cesium copper fluoride (Cs2CuF6) (Fm-3m), uniaxially strained by -2% along [111]
functional: MACE-MPA-0 (machine-learned potential)
E(ε) − E(0): 0.559 meV/atom
stress along the uniaxial loading direction (positive for tension): -0.380 GPa

C15b HfNi5, uniaxially strained by -1.5% along [110]
functional: DFT (PBE)
remark: doubtful
spin polarization P close to the Fermi level: -14.92 %
maximum local spin moment: 0.184 Bohr magnetons

27R-SiC (R3m), +2% [1-100] uniaxial strain, lateral dimensions fixed
functional: DFT-LDA
hole eff. mass (directional harmonic avg.): 0.591 m₀
lab value: unstrained SiC (6H, P63mc): hole mass = 1 m_e (single overall value)

PbZrO2Se (P4/mmm), at 7.5 GPa
functional: DFT-LDA
theoretical minimum vertical band gap: 0.878 eV

AgSbO2 (P4mm)
functional: r²SCAN+rVV10
CBM effective mass: 0.45 m₀

Ta2O5 (Cmmm), +0.8% uniaxial strain along [100]
functional: DFT (r2SCAN)
remark: doubtful
CBM effective mass: 0.43 m₀

Janus SnSSe (P3m1)
functional: rev-vdW-DF2
atomic volume: 24.6 Å3/atom

cubic BaZrO3 (Pm-3m), shear strain of +2.25% between the [001] and [110] directions
functional: DFT (PBE)
hole eff. mass (directional harmonic avg.): 1.230 m₀
E(ε) − E(0): 1.988 meV/atom
shear stress τ: 1.944 GPa

thortveitite-type Mg2As2O7
functional: DFT (PBE)
atomic volume: 12.3 Å3/atom
lab value: volume = 11.77 Å³/atom (diffraction)

intermetallic Mg2CeLa (Fm-3m), +1% biaxial strain parallel to (001), zero out-of-plane strain
functional: DFT (PBEsol)
remark: doubtful
electronic density of states near the Fermi level (within about 0.2 eV): 2.687 states/eV per atom
spin polarization P close to the Fermi level: 59.15 %

Fe2OSe (Cmmm)
functional: PET-OMat-S (machine-learned potential)
atomic volume: 15.8 Å3/atom

indium gallium sulfide (InGaS2), two-dimensional crystal, at the lattice parameters of InGaSe2
functional: HSEsol
remark: doubtful
IP: 6.64 eV